DFT results

Q: What does r²SCAN give for PtAg2Cu [Cmmm]?
A: The density of states within about 0.2 eV of the Fermi energy is 0.305 states/eV per atom, the avg. Fermi velocity vF is 8.695 10⁵ m/s, the intraband plasma frequency ωp (isotropic average) is 6.614 eV and the (ρλ)_avg over directions is 10.75 10⁻¹⁶ Ω m².

Task: estimate the PBEsol result for Ca2AgIn [P4/mmm].
Answer: density of states within about 0.2 eV of the Fermi energy 0.673 states/eV per atom, intraband plasma frequency ωp (isotropic average) 5.479 eV, intraband plasma frequency ωp (E ∥ ab) 5.762 eV, intraband plasma frequency ωp (E ∥ c) 4.863 eV, (ρλ)_avg over directions 12.31 10⁻¹⁶ Ω m² and product of resistivity and electron mean free path in the ab plane 11.97 10⁻¹⁶ Ω m²

Q: What does HSE06 give for Ca4AuGa [P4/mmm] (lattice parameters set to Sr4AuGa values)?
A: The density of states within about 0.2 eV of the Fermi energy is 0.536 states/eV per atom.

Task: estimate the r²SCAN result for Ga5NSb4 [Cm].
Answer: density of states within about 0.2 eV of the Fermi energy 0.074 states/eV per atom

Q: What does HISS give for SrAuZn2Sn [I4mm]?
A: The density of states within about 0.2 eV of the Fermi energy is 0.272 states/eV per atom.

Q: What does r²SCAN give for LaPdSi [P6_3/mmc]?
A: The density of states within about 0.2 eV of the Fermi energy is 0.825 states/eV per atom, the intraband plasma frequency ωp (isotropic average) is 4.513 eV, the intraband plasma frequency ωp (E ∥ ab) is 5.323 eV, the intraband plasma frequency ωp (E ∥ c) is 2.107 eV, the (ρλ)_avg over directions is 13.79 10⁻¹⁶ Ω m² and the product of resistivity and electron mean free path in the ab plane is 10.22 10⁻¹⁶ Ω m².

Q: What does r2SCAN-L give for HfRh2Pd [P4/mmm]?
A: The density of states within about 0.2 eV of the Fermi energy is 0.969 states/eV per atom and the avg. Fermi velocity vF is 3.587 10⁵ m/s.

Task: estimate the WC result for NbRuGe [P-6m2].
Answer: density of states within about 0.2 eV of the Fermi energy 0.500 states/eV per atom and avg. Fermi velocity vF 5.676 10⁵ m/s

Task: estimate the PBEsol result for CaLa2Ru [R-3m].
Answer: density of states within about 0.2 eV of the Fermi energy 0.730 states/eV per atom, avg. Fermi velocity vF 2.706 10⁵ m/s, G_Hill 11.67 GPa, Hill Young's modulus EH 30.33 GPa, elastic constant C11 53.25 GPa and elastic constant C12 18.41 GPa

Task: estimate the LDA (VWN) result for YAg2Al3 [P6/mmm].
Answer: density of states within about 0.2 eV of the Fermi energy 0.269 states/eV per atom

Q: What does PBEsol+D3 give for HgCu4 [I4/m]?
A: The density of states within about 0.2 eV of the Fermi energy is 0.286 states/eV per atom.

Task: estimate the HISS result for alpha-FeSi2 (-1.6% isotropic strain within the (001) plane).
Answer: density of states within about 0.2 eV of the Fermi energy 0.203 states/eV per atom, avg. Fermi velocity vF 3.752 10⁵ m/s, strain energy 9.853 meV atom⁻¹ and mean biaxial stress (tension positive) -8.652 GPa

Task: estimate the vdW-DF result for MoVP [P-62m].
Answer: density of states within about 0.2 eV of the Fermi energy 0.805 states/eV per atom

Task: estimate the rMS-RPBEl result for La3Cu [P4/mmm].
Answer: density of states within about 0.2 eV of the Fermi energy 1.387 states/eV per atom and avg. Fermi velocity vF 3.265 10⁵ m/s

Task: estimate the r²SCAN result for MgIn3O [Pm-3m] (lattice parameters set to MgY3O values).
Answer: density of states within about 0.2 eV of the Fermi energy 0.407 states/eV per atom

Q: What does r²SCAN give for Rh4PtAl5 [P4/mmm]?
A: The density of states within about 0.2 eV of the Fermi energy is 0.273 states/eV per atom.

Q: What does HSE12s give for Zr2N [P-3m1]?
A: The density of states within about 0.2 eV of the Fermi energy is 0.664 states/eV per atom and the avg. Fermi velocity vF is 3.263 10⁵ m/s.

Task: estimate the PBEsol result for LaTeSe2O [P4/nmm].
Answer: density of states within about 0.2 eV of the Fermi energy 0.153 states/eV per atom

Q: What does HISS give for Ga4AlN2As3 [R3m] (lattice parameters set to Ga4AlN2P3 values)?
A: The density of states within about 0.2 eV of the Fermi energy is 0.038 states/eV per atom.

Q: What does LAK give for AgCuZnPbSe4 [I-4]?
A: The density of states within about 0.2 eV of the Fermi energy is 0.218 states/eV per atom.

Task: estimate the PBEsol result for CaYPt4Zn2 [P-6m2].
Answer: density of states within about 0.2 eV of the Fermi energy 0.398 states/eV per atom, G_Hill 42.06 GPa, Hill Young's modulus EH 111.1 GPa, elastic constant C11 186.0 GPa, elastic constant C12 107.4 GPa and elastic constant C13 63.23 GPa

Q: What does rev-vdW-DF2 give for TiSTe [P63mc]?
A: The density of states within about 0.2 eV of the Fermi energy is 0.489 states/eV per atom.

In experiments on Rh (Fm-3m), the product of resistivity and mean free path is 4.5 10⁻¹⁶ Ω m² (film, by Fuchs' model, Fuchs-Sondheimer fit of resistivity against thickness). In experiments on unstrained Rh (Fm-3m), the plasma energy is 4.16 eV (from infrared Drude fit, optical) and the plasma energy is 5.19 eV (from infrared Drude fit, optical).
Task: estimate the r²SCAN result for Rh [P6_3/mmc] (-2% isotropic strain within the (0001) plane).
Answer: density of states within about 0.2 eV of the Fermi energy 1.368 states/eV per atom, intraband plasma frequency ωp (isotropic average) 8.732 eV, intraband plasma frequency ωp (E ∥ ab) 8.669 eV, intraband plasma frequency ωp (E ∥ c) 8.857 eV, (ρλ)_avg over directions 3.855 10⁻¹⁶ Ω m² and product of resistivity and electron mean free path in the ab plane 4.241 10⁻¹⁶ Ω m²

Task: estimate the MS-B86bl result for ordered Ge0.25Si0.75 [R-3] (+0.5% isotropic strain within the (0001) plane).
Answer: density of states within about 0.2 eV of the Fermi energy 0.074 states/eV per atom, strain energy 0.531 meV atom⁻¹ and mean biaxial stress (tension positive) 0.956 GPa

Task: estimate the HSE06 result for AgCu2Sn [P4mm].
Answer: density of states within about 0.2 eV of the Fermi energy 0.202 states/eV per atom, avg. Fermi velocity vF 11.84 10⁵ m/s, G_Hill 23.33 GPa, Hill Young's modulus EH 64.13 GPa, elastic constant C11 118.1 GPa and elastic constant C12 75.87 GPa

Task: estimate the r²SCAN result for YbNi4Cd [F-43m] (-2% biaxial strain in the (111) plane).
Answer: density of states within about 0.2 eV of the Fermi energy 2.604 states/eV per atom, strain energy 9.784 meV atom⁻¹ and mean biaxial stress (tension positive) -5.911 GPa

Q: What does r²SCAN give for Hf2Nb2N3 [Imm2] (lattice parameters set to Hf2W2N3 values)?
A: The density of states within about 0.2 eV of the Fermi energy is 0.363 states/eV per atom.

Q: What does r²SCAN give for Mg2Pt3As [R-3m] (lattice parameters set to Mg2Ni3As values)?
A: The density of states within about 0.2 eV of the Fermi energy is 0.280 states/eV per atom.

Task: estimate the HISS result for Ti3NbIr2 [Cmmm].
Answer: density of states within about 0.2 eV of the Fermi energy 0.347 states/eV per atom

Q: What does r²SCAN give for Cu3InSnSe2 [R-3m]?
A: The density of states within about 0.2 eV of the Fermi energy is 0.446 states/eV per atom.

Task: estimate the AM05 result for Ta8Al [I4/mmm].
Answer: density of states within about 0.2 eV of the Fermi energy 1.046 states/eV per atom

Q: What does PBEsol give for SrMg4Sc [F-43m]?
A: The density of states within about 0.2 eV of the Fermi energy is 0.875 states/eV per atom, the G_Hill is 19.13 GPa, the Hill Young's modulus EH is 48.67 GPa, the elastic constant C11 is 52.18 GPa, the elastic constant C12 is 27.27 GPa and the elastic constant C44 is 25.51 GPa.